Calculated properties

barium zirconate [No. 140] was studied in rigid-ion Morse (force field) (remark: doubtful), where its volume per atom equals 15 A^3/atom. Experiment gives BaZrO3 (Pm-3m) a volume of 14.73 Å³/atom (diffraction).

Within revPBE, beta′-NbRu is found to have a volume per atom of 16 A^3/atom. In experiments on NbRu (P4/mmm), the volume is 15.88 Å³/atom (diffraction).

Ga2Al2AsP3 [No. 42] (uniaxially strained by -1% along [010]) was studied in PBE+D4, where its volume per atom equals 21 A^3/atom.

Within SevenNet-l3i5 (machine-learned potential), NaLiTa2O6 [R3] is found to have a volume per atom of 12 A^3/atom.

Pt [Fm-3m] (-1.5% biaxial strain in the (001) plane) was studied in PET-OMAD-S (machine-learned potential), where its volume per atom equals 15 A^3/atom. When unstrained Pt (Fm-3m) is measured, the volume is 15.09 Å³/atom (diffraction).

KLiTaNbO6 [No. 146] was studied in MACE-MPA-0+D3(BJ) (machine-learned potential), where its volume per atom equals 12 A^3/atom.

Within DFT (PBE), Ir11Ni [No. 187] (uniaxially strained by +1.2% along [1-100]) is found to have a volume per atom of 14 A^3/atom.

IrPdNi2Si2Ge2 [No. 6] was studied in PET-OMat-S (machine-learned potential), where its volume per atom equals 14 A^3/atom.

Within PBE+U, PbCdS2 [P3m1] is found to have a volume per atom of 31 A^3/atom.

Within SevenNet-l3i5 (machine-learned potential), MgInAlO4 [R3m] (at 3 GPa) is found to have a volume per atom of 11 A^3/atom.

Within PET-MAD-S 1.6 (machine-learned potential), Ta2SiGe [No. 47] is found to have a volume per atom of 16 A^3/atom.

Within DFT-LDA, tantalum ditelluride [No. 194] is found to have a volume per atom of 25 A^3/atom. In the lab, TaTe2 (C2/m) shows a volume of 26.32 Å³/atom (diffraction).

Within r2SCAN meta-GGA, Ti2HfCN2 [No. 139] is found to have a volume per atom of 11 A^3/atom.

Within PET-MAD-S 1.6 (machine-learned potential), GaAlNAs [No. 160] (uniaxially strained by -0.5% along [0001]) is found to have a volume per atom of 16 A^3/atom.

Ti3Cu2Al [Pmmn] was studied in SevenNet-0 (machine-learned potential), where its volume per atom equals 15 A^3/atom.

LiMg6CrO8 [No. 123] was studied in PBE+U, where its volume per atom equals 9 A^3/atom.

In2SbBi [No. 99] (pressurized to 3 GPa) was studied in PBE+D3(BJ), where its volume per atom equals 27 A^3/atom.

Within DFT (PBE), aluminum antimonide [No. 166] is found to have a volume per atom of 23 A^3/atom. As measured, AlSb (F-43m) has a volume of 28.86 Å³/atom (diffraction).

Within DFT (PBE), CuAu-ordered GaAlN2 (uniaxially strained by +1.5% along [001]) is found to have a volume per atom of 11 A^3/atom.

Within r2SCAN meta-GGA, Ta3C2 [No. 194] is found to have a volume per atom of 13 A^3/atom.

Within PET-MAD-S 1.6 (machine-learned potential), HfTiN [Cmmm] (-2% biaxial strain in the (100) plane) is found to have a volume per atom of 13 A^3/atom.

Within DFT (PBEsol), Cu3VO4 [I-42m] is found to have a volume per atom of 11 A^3/atom.

Within DFT (PBE), CoNiSnSi [No. 99] ((001) plane strained biaxially by -1%) is found to have a volume per atom of 14 A^3/atom.

SnGeO2 [Cmc21] was studied in rev-vdW-DF2, where its volume per atom equals 17 A^3/atom.